Simulation summary

Q: What does HSE03 give for a Ge-for-In substitution (next to 1 Ga and 3 S) in In3GaSe2S2 (P3m1) (x_Ge = 8.33%)?
A: The calculated widest gap near the Fermi level is 0.526 eV and the calculated gap between filled and empty levels is 0.000 eV.

When Ga2O3 (C2/m) is measured, the band gap is 4.9 eV (direct).
Task: estimate the AM05 result for β-gallium(III) oxide (C2/m).
Answer: calculated widest gap near the Fermi level 2.202 eV and calculated gap between filled and empty levels 2.202 eV

Experiment gives ZnO (P63mc) a band gap of 3.37 eV (300 K).
Task: estimate the HSE06@PBE result for B4 zinc oxide.
Answer: calculated widest gap near the Fermi level 2.573 eV and calculated gap between filled and empty levels 2.573 eV

Task: estimate the PBE0@PBE result for neutral C on the Si site in ordered Sn0.2Si0.8C (I-4) (40-atom simulation cell).
Answer: calculated widest gap near the Fermi level 3.103 eV and calculated gap between filled and empty levels 3.103 eV

Q: What does PBEsol give for neutral Li at an interstitial site in GeSiN2O (P21) (30-atom simulation cell)?
A: The calculated widest gap near the Fermi level is 3.432 eV and the calculated gap between filled and empty levels is 0.000 eV.

In the lab, Al0.5Ga1.5O3 (alloy, monoclinic beta, C2/m) shows a band gap of 5.15 eV (film, XPS energy loss onset).
Task: estimate the PBEsol result for a neutral O vacancy (site 1 of 6) in Ga3AlO6 (Cm) (30-atom cell).
Answer: calculated widest gap near the Fermi level 2.615 eV and calculated gap between filled and empty levels 2.615 eV

As measured, In0.8Al0.2P (P63mc) has a band gap of 1.8 eV (nanostructure, 300 K, broad cathodoluminescence peak assigned to the shell).
Task: estimate the HSE06 result for a neutral In-site vacancy (site 1 of 4) in ordered In0.8Al0.2P (Cm) (30-atom simulation cell) (remark: doubtful: the moment doesn't fit the electron count, so bands are partly filled on this k-mesh).
Answer: calculated widest gap near the Fermi level 1.132 eV, calculated gap between filled and empty levels 0.000 eV, net spin moment of the cell 2 μB and largest spin moment on one atom 0.319 μB

Task: estimate the PW91 result for ordered Sn0.5Si0.5O2 (Cmmm).
Answer: calculated widest gap near the Fermi level 2.206 eV and calculated gap between filled and empty levels 2.206 eV

Q: What does r²SCAN give for LiScS2 (R-3m)?
A: The calculated widest gap near the Fermi level is 1.939 eV and the calculated gap between filled and empty levels is 1.939 eV.

When W0.75Mo0.25S2 (alloy, P63/mmc) is measured, the band gap is 2.27 eV (1 layer, 300 K, scanning tunnelling spectroscopy).
Task: estimate the rev-vdW-DF2 result for neutral S on the W site (site 1 of 3) in ordered W0.75Mo0.25S2 (Pmm2) (24-atom simulation cell).
Answer: calculated widest gap near the Fermi level 0.301 eV and calculated gap between filled and empty levels 0.164 eV

In the lab, Si (Fd-3m) shows a band gap of 1.1 eV (bulk).
Q: What does HSE06@PBE give for diamond cubic silicon (Fd-3m)?
A: The calculated widest gap near the Fermi level is 1.245 eV and the calculated gap between filled and empty levels is 1.245 eV.

Q: What does HSE06+D3(BJ) give for neutral Ga on the Te site in Li3SrGaTe4 (P-43m) (36-atom simulation cell) (remark: doubtful)?
A: The calculated widest gap near the Fermi level is 0.914 eV and the net spin moment of the cell is 1 μB.

Q: What does r2SCAN0 give for a neutral P-site vacancy (site 6 of 7) in GaAl6P7 (Cm) (42-atom simulation cell) (remark: doubtful)?
A: The calculated widest gap near the Fermi level is 1.521 eV.

Task: estimate the PBE0 result for a neutral O vacancy (site 1 of 4) in LuScSi2O7 (C2) (33-atom cell).
Answer: calculated widest gap near the Fermi level 5.079 eV and calculated gap between filled and empty levels 5.079 eV

Q: What does HSE06 give for TiPtSi (F-43m)?
A: The calculated widest gap near the Fermi level is 1.671 eV and the calculated gap between filled and empty levels is 1.671 eV.

In experiments on undoped ZrO2 (tetragonal, P42/nmc), the band gap is 5.8 eV.
Q: What does WC give for a Sc-for-Zr substitution in t-zirconium dioxide (1 out of 8)?
A: The calculated widest gap near the Fermi level is 3.901 eV and the calculated gap between filled and empty levels is 0.000 eV.

Q: What does HSE06 give for Al6As5Sb (P3m1)?
A: The calculated widest gap near the Fermi level is 1.277 eV and the calculated gap between filled and empty levels is 1.277 eV.

Q: What does PBEsol give for a Sb-for-Ge substitution in a sheet of germanium telluride (x_Sb = 25%)?
A: The calculated widest gap near the Fermi level is 0.340 eV and the calculated gap between filled and empty levels is 0.000 eV.

Measurements on undoped CdSe (zincblende, F-43m) find a band gap of 1.67 eV.
Q: What does HSE06@PBE give for a neutral Cd self-interstitial in zincblende cadmium selenide (32-atom simulation cell)?
A: The calculated widest gap near the Fermi level is 0.912 eV and the calculated gap between filled and empty levels is 0.797 eV.

Measurements on GaP (F-43m) find a band gap of 2.24 eV (300 K).
Q: What does HSE06 give for gallium phosphide (R-3m)?
A: The calculated widest gap near the Fermi level is 1.503 eV and the calculated gap between filled and empty levels is 1.503 eV.

Q: What does HSE06 give for a Ge-for-Mn substitution (site 2 of 2) in Li2Mn3NbO8 (C2/m) (1 out of 6) (remark: doubtful)?
A: The calculated widest gap near the Fermi level is 0.762 eV.

Task: estimate the HSE06 result for neutral Al on the Sc site in ordered Sc0.5Al0.5N (R-3m) (+2% biaxial strain in the (0001) plane (cubic {111}), 32-atom supercell).
Answer: calculated widest gap near the Fermi level 1.813 eV and calculated gap between filled and empty levels 1.813 eV

As measured, MgZn2O3 (alloy, P63mc) has a band gap of 3.99 eV (film, optical transmission).
Task: estimate the HSE06@PBE result for MgZn2O3 (P1).
Answer: calculated widest gap near the Fermi level 3.167 eV and calculated gap between filled and empty levels 3.167 eV

Q: What does PBEsol give for a N-for-O substitution (next to 1 Cd and 3 In) in CdZnIn4O8 (F-43m) (x_N = 12.5%)?
A: The calculated widest gap near the Fermi level is 0.314 eV and the calculated gap between filled and empty levels is 0.000 eV.